Benchmark for rhombohedral Cr2S3

### Density
| source | value | notes |
|---|---|---|
| r2SCAN+rVV10 | 3.93 g/cm³ | calculated |
| PBE | 3.946 g/cm³ | calculated |
| r²SCAN | 3.86 g/cm³ | calculated |
| measured | 3.92 g/cm³ | rhombohedral, theoretical density |
| measured | 3.77 g/cm³ | rhombohedral |
| measured | 3.922 g/cm³ | rhombohedral, x-ray |

### Band gap
| source | value | notes |
|---|---|---|
| PBE | 0.35 eV | calculated |
| PBEsol | 0.26 eV | calculated |
| GW (G0W0 from r2SCAN) | 1.43 eV | calculated |
| HSE03 | 1.14 eV | calculated |
| PW91 | 0.36 eV | calculated |
| r2SCANh | 1.35 eV | calculated |
| r2SCAN+rVV10 | 0.80 eV | calculated |
| r²SCAN | 0.81 eV | calculated |
| HSE06 | 1.34 eV | calculated |
| measured | 0.98 eV | powder, UV-Vis absorption |

### Lattice constant a
| source | value | notes |
|---|---|---|
| r²SCAN | 5.954 Å | calculated |
| PBE | 5.919 Å | calculated |
| measured | 5.939 Å | rhombohedral |
| measured | 5.937 Å | β (hR10) |
| measured | 5.938 Å | rhombohedral |

### Curie-Weiss temperature
| source | value | notes |
|---|---|---|
| r²SCAN | -137 K | calculated |
| measured | -585 K | trigonal, Curie-Weiss fit above 300 K |
| measured | -610 K | rhombohedral, fitted over 245-940 K |
| measured | -636 K | β |

### Curie temperature
| source | value | notes |
|---|---|---|
| r²SCAN | 95 K | calculated |
| measured | 120 K | roughly |

### Highest zone-center phonon (calculated without LO-TO splitting)
| source | value | notes |
|---|---|---|
| r²SCAN | 364 cm⁻¹ | calculated |
| PBE | 347.7 cm⁻¹ | calculated |
| PBEsol+U | 367 cm⁻¹ | calculated |
| CHGNet 0.3.0 (machine-learned potential) | 294.7 cm⁻¹ | calculated |
| measured | 363.5 cm⁻¹ | powder, Raman |

### Lattice constant c
| source | value | notes |
|---|---|---|
| r²SCAN | 16.79 Å | calculated |
| PBE | 16.66 Å | calculated |
| measured | 16.675 Å | rhombohedral |
| measured | 16.67 Å | - |
| measured | 16.65 Å | rhombohedral |
| measured | 16.698 Å | β (hR10) |